Computed values

## magnesium cadmium mercury selenide (Mg2Cd3HgSe6) [P3m1]
PET-OMat-S (machine-learned potential) results
remark: without LO-TO splitting
highest Γ-point phonon frequency: 291 cm⁻¹

## barium phosphide (Ba2P) [I4/mmm]
r2SCAN results
remark: without LO-TO splitting
highest Γ-point phonon frequency: 222 cm⁻¹

## InAl2GaAsBi3 [Pm], at 1 GPa
PBEsol results
remark: without LO-TO splitting
highest Γ-point phonon frequency: 313 cm⁻¹

## Ta-Co-Ni-Cu compound TaCoNiCu [Pmmm], keeping the TaRuNiCu lattice
HSE06 results
remark: doubtful; without LO-TO splitting
highest Γ-point phonon frequency: 232 cm⁻¹

## rubidium zinc phosphide (RbZnP) [P6_3/mmc]
PBEsol results
remark: without LO-TO splitting
highest Γ-point phonon frequency: 320 cm⁻¹

## zinc germanide (Zn2Ge) [Fm-3m]
LDA results
remark: without LO-TO splitting
highest Γ-point phonon frequency: 175 cm⁻¹

## HfTiGe2C4 [P3m1]
r²SCAN+D3(BJ) results
remark: without LO-TO splitting
highest Γ-point phonon frequency: 765 cm⁻¹

## Ga2Sb [P63/mmc], +2.4% uniaxial strain along [0001], other dimensions held
PET-OMAD-S (machine-learned potential) results
remark: without LO-TO splitting
highest Γ-point phonon frequency: 128 cm⁻¹

## Cs2PbCl2At2 [I4/mmm], +1% strain applied along the [110] axis
r2SCAN results
remark: without LO-TO splitting
highest Γ-point phonon frequency: 110 cm⁻¹

## Cr3Ge [Pm-3n], -3% biaxial strain in the (001) plane
HSE06 results
remark: without LO-TO splitting
highest Γ-point phonon frequency: 387 cm⁻¹

## Pb3Ge2Si [P3m1]
LDA results
remark: without LO-TO splitting
highest Γ-point phonon frequency: 309 cm⁻¹

## wurtzite cadmium(II) selenide [P6_3mc], external pressure of 6 GPa
PBEsol results
remark: without LO-TO splitting
highest Γ-point phonon frequency: 216 cm⁻¹

## GaTaO4 (gallium orthotantalate) [Cmmm], +1% strain applied along the [100] axis
r2SCAN results
remark: without LO-TO splitting
highest Γ-point phonon frequency: 824 cm⁻¹

## Zr4ZnC2Sb [P-6m2]
MACE-MPA-0 (machine-learned potential) results
remark: without LO-TO splitting
highest Γ-point phonon frequency: 456 cm⁻¹

## HgZn2SeTe2 [Imm2]
PBEsol results
remark: without LO-TO splitting
highest Γ-point phonon frequency: 194 cm⁻¹

## Pd2Te2IBr3 [Pm]
r²SCAN+rVV10 results
remark: without LO-TO splitting
highest Γ-point phonon frequency: 219 cm⁻¹

## InSbO4 (indium antimonate) [Cmcm], keeping the InAsO4 lattice
PBEsol results
remark: without LO-TO splitting
highest Γ-point phonon frequency: 768 cm⁻¹

## BaZrF6 (barium fluorozirconate) [Cmme], +3% biaxial (001) strain at constant perpendicular cell length
HSE06 results
remark: without LO-TO splitting
highest Γ-point phonon frequency: 537 cm⁻¹

## Ti-Ir-Rh-Pt compound TiIrRhPt [Pmmm], -1.5% strain applied along the [100] axis
HSE06 results
remark: without LO-TO splitting
highest Γ-point phonon frequency: 239 cm⁻¹

## Ba-Sr-Cu-Zn compound BaSrCu2Zn2 [P-3m1]
PET-OMAD-S (machine-learned potential) results
remark: without LO-TO splitting
highest Γ-point phonon frequency: 178 cm⁻¹

## lead cadmium selenide (PbCdSe2) [R3m]
rev-vdW-DF2 results
remark: without LO-TO splitting
highest Γ-point phonon frequency: 179 cm⁻¹

## Al4PAsSb2 [I-4]
PBEsol results
remark: without LO-TO splitting
highest Γ-point phonon frequency: 398 cm⁻¹

## lutetium indium nitride (LuInN2) [I4_1/amd]
PET-OMAD-S+D3(BJ) (machine-learned potential) results
remark: without LO-TO splitting
highest Γ-point phonon frequency: 519 cm⁻¹

## Cr-Mn-Ru compound CrMn2Ru [Fm-3m]
r2SCAN results
remark: without LO-TO splitting
highest Γ-point phonon frequency: 269 cm⁻¹

## Mn6GaSn2Si3 [Cmmm], at 4 GPa
MACE-MPA-0 (machine-learned potential) results
remark: doubtful: it relaxed to a cell whose proportions differ from the given one's by over 8%; without LO-TO splitting
highest Γ-point phonon frequency: 292 cm⁻¹

## As2Se3 [Pnma]
PET-OMat-S+D3(BJ) (machine-learned potential) results
remark: without LO-TO splitting
highest Γ-point phonon frequency: 262 cm⁻¹

## Pt2CoAl3 [P4/mmm], +1.5% uniaxial strain along [110], other dimensions held
PET-OMAD-S (machine-learned potential) results
remark: without LO-TO splitting
highest Γ-point phonon frequency: 337 cm⁻¹

## Co-Cu-Al compound Co3CuAl2 [P4mm], (001)-plane biaxial strain: +3%
r2SCAN results
remark: without LO-TO splitting
highest Γ-point phonon frequency: 331 cm⁻¹

## B4N3P [Cm]
PBEsol results
remark: without LO-TO splitting
highest Γ-point phonon frequency: 1056 cm⁻¹

## MgRuPd2 [P4/mmm]
r2SCAN results
remark: without LO-TO splitting
highest Γ-point phonon frequency: 294 cm⁻¹

## Ag2AlBSe4 [I-4]
PET-OMAD-S (machine-learned potential) results
remark: without LO-TO splitting
highest Γ-point phonon frequency: 536 cm⁻¹

## CS2 (carbon bisulfide) [Pa-3]
HSE06+D3 results
remark: without LO-TO splitting
highest Γ-point phonon frequency: 1576 cm⁻¹
experimental value: CS2 (Cmce): highest zone-centre phonon 1530 cm⁻¹ (ATR infrared)